SrNiF6 (R-3), on the lattice of CaNiF6 | HLE17 | calculated band gap 2.03 eV
triclinic Al1 In1 Li2 S3 Se1 (#1), +1.6% biaxial strain in the (001) plane, other dimensions held | M08-HX | calculated band gap 5.86 eV
Pt4TiGa3Ge4 (P-43m) | optB86b-vdW | calculated band gap 0.00 eV
MgZn2SeTe2 (P3m1), on the lattice of CdZn2SeTe2 | r²SCAN | calculated band gap 1.22 eV
monoclinic Al3 Ga1 N2 P2 (#6), +1.5% uniaxial strain along [001] | evGW@r2SCAN | calculated band gap 2.03 eV
orthorhombic Al3 As1 N1 P1 (#44), +0.5% uniaxial strain along [010] | PBEsol | calculated band gap 0.43 eV
Cu2O (Pn-3m), at 2 GPa | HSE06 | calculated band gap 2.01 eV; vs measured: Cu2O (Pn-3m) at ambient pressure: band gap = 2.2 eV (0 K)
LiSr2CuBi2 (P-6m2) | vdW-DF-C09 | calculated band gap 0.00 eV
cubic Li2 O6 Os1 Sr1 (#225) | vdW-DF3-opt2 | calculated band gap 0.86 eV
wurtzite BeTe, -1.2% biaxial strain in the (0001) plane | HSE06 | calculated band gap 2.86 eV; vs measured: unstrained BeTe (zincblende, F-43m): band gap = 2.7 eV
InAlTe2 (Pnma) | HSE12 | calculated band gap 0.26 eV
Sn3As2P (C2/m) | HSE06 | calculated band gap 0.60 eV
LiYAuIn (F-43m) | HSEsol | calculated band gap 0.20 eV
tetragonal Co1 Mn1 Zn4 (#123) | HSE06 | calculated band gap 0.00 eV
tetragonal Hg3 Se1 Te2 (#115) | HSE06 | calculated band gap 0.00 eV
TiAuIn (F-43m), +3% biaxial strain in the (001) plane | r2SCAN0 | calculated band gap 1.32 eV